DFT results

Measurements on CuAlS2 (chalcopyrite, I-42d) find a density of 3.47 g/cm³. We ran r2SCAN+rVV10 on copper aluminum sulfide (CuAlS2) [Pmc2_1, no. 26] and found that its crystal density is 3.53 g/cc, its E_hull (compound itself excluded from the hull) is 13 meV/atom and its cohesive energy of the solid is 4.46 eV atom⁻¹. When BaRhGa [P4/nmm, no. 129] is calculated with DFT (PBE), the crystal density is 6.19 g/cc, the E_hull (compound itself excluded from the hull) is -25 meV/atom, the cohesive energy of the solid is 3.99 eV atom⁻¹ and the electronic DOS g(E_F) is 0.31 per eV per atom. When CaTiBr6 [P312, no. 149] is calculated with hybrid DFT (HSE06), the theoretical smallest direct band-gap energy E_g,dir is 2.59 eV. We ran DFT (r2SCAN) on H in an interstitial position in L12 HoAl3 (remark: 4f moments left out) and found that its binding energy of an extra hydrogen atom to the host lattice is -0.55 eV, its volume change on inserting one H atom is 4.2 Å3 and its change in the cell's net magnetic moment due to a single hydrogen interstitial is 0.00 μ_B. We ran r2SCAN+rVV10 on PbYCuS3 [Pnma, no. 62] and found that its electron density-of-states effective mass is 3.89 m0, its smallest principal value of the conduction-band effective mass tensor is 0.50 m0, its largest principal value of the conduction-band effective mass tensor is 3.46 m0, its interband spacing to the next-higher band at the electron band edge is 0.35 eV, its density of states effective mass of holes m_dh is 2.09 m0 and its effective hole mass m_h* along the direction of smallest mass is 1.41 m0. When LiZn2GaO4 [I-4, no. 82] is calculated with hybrid DFT (HSE06), the theoretical bandgap energy is 3.65 eV. When the LiMgAuSn(331) surface [F-43m, no. 216] is calculated with DFT (r2SCAN), the surface energy per unit area is 0.51 J/m^2. We ran DFT (r2SCAN) on CaLuAu2 [Fm-3m, no. 225] and found that its cell volume per atom is 22.1 Å³ per atom. We ran r2SCAN+rVV10 on the (130) surface of CrB-type VB [Cmcm] and found that its E_vac − E_F is 4.77 eV. We ran DFT (r2SCAN) on ScNiSi [Pnma, no. 62] and found that its E_f is -0.91 eV atom⁻¹. We ran TASK on Li2TiCl6 [P-31m] and found that its theoretical E_g^dir − E_g (TASK) is 0.02 eV. When Pd8AuBi [P4/m, no. 83] is calculated with r2SCAN+rVV10, the cell volume per atom is 15.8 Å³ per atom. When Re2SiB [Cmcm, no. 63] is calculated with DFT (r2SCAN), the cell volume per atom is 11.7 Å³ per atom. We ran DFT (r2SCAN) on CaPd6Tl [Pmma, no. 51] and found that its E_f is -0.37 eV atom⁻¹. When HgTaF7 [Cmcm] is calculated with DFT (r2SCAN), the E_f is -2.86 eV atom⁻¹. When InAs incorporating 47% GaAs and 10^19.2 beryllium atoms per cm³, grown at 500 °C with anion share 0.2 under a hydrogen pressure of 10^−1 bar and subsequently heat-treated at 400 °C is calculated with VASP (PBEsol with hybrid band edges), the log₁₀ of the free-hole density n_h in cm⁻³ is 19.03, the acceptor level measured from the valence-band edge is 0.0173 eV, the decimal logarithm of the compensation charge density in cm⁻³ is 18.27, the log₁₀(solubility/cm⁻³) is 18.39 and the chemical potential excess over saturation is 0.209 eV. We ran HSE06 multiphonon capture (equal parabolas, linear coupling) plus radiative capture on the Mg point defect in the Al13Ga23N36 host and found that its log10 hole capture coefficient is -4.30 cm³/s. We ran DFT (r2SCAN) on HfO2: monoclinic HfO2 with 1 O and 1 H added, in charge state +1, structure fcb99f and found that its E − E_start is 0.02 eV. We ran r2SCAN+rVV10 on B2 ZrRh and found that its crystal density is 9.22 g/cc, its E_hull (compound itself excluded from the hull) is 70 meV/atom, its cohesive energy of the solid is 6.69 eV atom⁻¹ and its electronic DOS g(E_F) is 0.92 per eV per atom. When Zr12P13Se11 [Pmm2, no. 25] is calculated with r2SCAN+rVV10, the crystal density is 5.71 g/cc, the E_hull (compound itself excluded from the hull) is 40 meV/atom, the cohesive energy of the solid is 5.38 eV atom⁻¹ and the electronic DOS g(E_F) is 0.26 per eV per atom. When CuGaO2 doped with magnesium (10^20.45 atoms/cm³) and silver (10^20.5 atoms/cm³) at a growth temperature of 950 °C, an anion share of 1 and a copper share of 1 is calculated with our DFT code (r2SCAN), the log₁₀ of the free-hole density n_h in cm⁻³ is 19.93, the log₁₀(solubility/cm⁻³) is 21.46 and the chemical potential excess over saturation is -0.119 eV. Experimentally, CuInTe2 (I-42d) has a band gap of 0.95 eV. We ran hybrid DFT (HSE06) on CuAu-ordered CuInTe2 [P-4m2] and found that its theoretical smallest direct band-gap energy E_g,dir is 0.87 eV. We ran r2SCAN-D4 on Mg-ZIF (2-F, 4-F, 5-F) and found that its ρ_calc is 1.05 g/cc and its D_i is 10.6 Å. We ran DFT (r2SCAN) on La3Cu4Ge4 [Immm, no. 71] and found that its cell volume per atom is 20.2 Å³ per atom. We ran DFT (r2SCAN) on β-nickel monoaluminide and found that its net spin moment is 0.00 Bohr magnetons per atom. We ran hybrid DFT (HSE06) on LaBi2O4I [P4/mmm] and found that its theoretical smallest direct band-gap energy E_g,dir is 2.49 eV. When ZnTe doped to 10^17.4 cm⁻³ with phosphorus, grown at 930 °C in 10^0 bar of hydrogen with the anion chemical potential a fraction 0.5 of the way from the anion-poor to the anion-rich limit, and subsequently annealed at 400 °C is calculated with VASP (PBEsol with hybrid band edges), the log₁₀ of the free-hole density n_h in cm⁻³ is 17.43, the acceptor level measured from the valence-band edge is 0.0447 eV, the decimal logarithm of the compensation charge density in cm⁻³ is 14.01 and the chemical potential excess over saturation is -0.726 eV. We ran r2SCAN+rVV10 on PbCdBr3 [R-3] and found that its theoretical bandgap energy is 1.20 eV. When zirconium silicon telluride (ZrSiTe) [I4/mmm, no. 139] is calculated with DFT (r2SCAN), the net spin moment is 0.00 Bohr magnetons per atom. We ran r2SCAN+rVV10 on the AuInCl6(001) surface [C2, no. 5] and found that its surface energy per unit area is 0.10 J/m^2. When HfN on 2.1 nm HfO2 and 0.5 nm SiO2, oxygen plane with 3 N, contact plane with 4 Mo is calculated with DFT (PBEsol), the W_sep is 7.22 J/m^2. When diamond (C), doped with 10^20.4 cm⁻³ B, grown at 1700 °C with 10^−3 bar of hydrogen, annealed at 575 °C is calculated with our DFT code (r2SCAN) (remark: hydrogen from H2 or its compound with the anion, whichever gives it the lower chemical potential), the log₁₀ of the free-hole density n_h in cm⁻³ is 20.40, the log₁₀(solubility/cm⁻³) is 20.28 and the chemical potential excess over saturation is 0.0975 eV.